Calculated properties

Sr3ZnN (space group Pm-3m, #221) | DFT (PBEsol) | lowest ω_opt(Γ) (< 0 if imaginary) 70.02 cm⁻¹
Al8CuIr3 (space group P422, #89) | PET-OMAD-S (machine-learned potential) | average volume per atom 15.7 Å³ per atom
CdZn4Se3Te2 (space group R3m, #160) | Stillinger-Weber (force field) | lowest ω_opt(Γ) (< 0 if imaginary) 35.52 cm⁻¹
LaLuV2O8 (space group I-4m2, #119), biaxial ε_∥ = +0.5%, (001) plane | r2SCAN+rVV10 | average volume per atom 13.9 Å³ per atom
SbP5 (space group Cm, #8) | rev-vdW-DF2 (remark: without LO-TO splitting) | highest phonon wavenumber at q = 0 (without LO–TO splitting) 428 cm⁻¹
CsBrF6 (space group R-3m), +1.5% biaxial strain in the (11-20) plane | DFT-LDA (remark: without LO-TO splitting) | highest phonon wavenumber at q = 0 (without LO–TO splitting) 551 cm⁻¹; vs experimental value: unstrained CsBrF6 (R-3): highest zone-centre phonon = 562 cm⁻¹ (powder, Raman)
Ta2MnVPt4 (space group Cmmm, #65) | MS-B86bl (remark: doubtful: it includes the strain energy of another functional's geometry) | formation energy per atom -0.68 eV/atom
MgZn2F6 (space group P-31m), at 4 GPa | r2SCAN meta-GGA | a 5.054 Å | c-axis length 4.353 Å | theoretical density 4.640 g/cm^3 | mean nearest-neighbour distance 1.993 Å | shortest F nearest-neighbour distance 1.988 Å | distance from F to its farthest first-shell neighbor 2.012 Å